Calculated properties

crystal; symmetry; system; observed; theory; remark; result
Nb4Ta; I4/mmm; on the lattice of TaMo4; -; rev-vdW-DF2; -; computed E_gap 0.0 eV
RhLiRb2Br6; P-3m1; -; -; TASK; doubtful; conduction-band effective mass 1.43 m_e
VNb3S10; Pm; -; -; r²SCAN+D3(BJ); -; directional harmonic mean hole mass ⟨1/m_h*⟩⁻¹ 0.387 m_e
beta-TaNO; P21/c; +1% biaxial strain in the (001) plane; TaNO (baddeleyite (monoclinic), P21/c): a = 4.967, b = 5.035, c = 5.183 Å (300 K, powder XRD, on the paper's own axes); r2SCAN; -; "unit-cell parameter a 5.021 Å; b 5.086 Å; lattice parameter c 5.156 Å; crystal density 10.81 g/cm3; nearest-neighbor distance averaged over all atoms 2.039 Å; shortest bond length from Ta to its first coordination sphere 2.027 Å"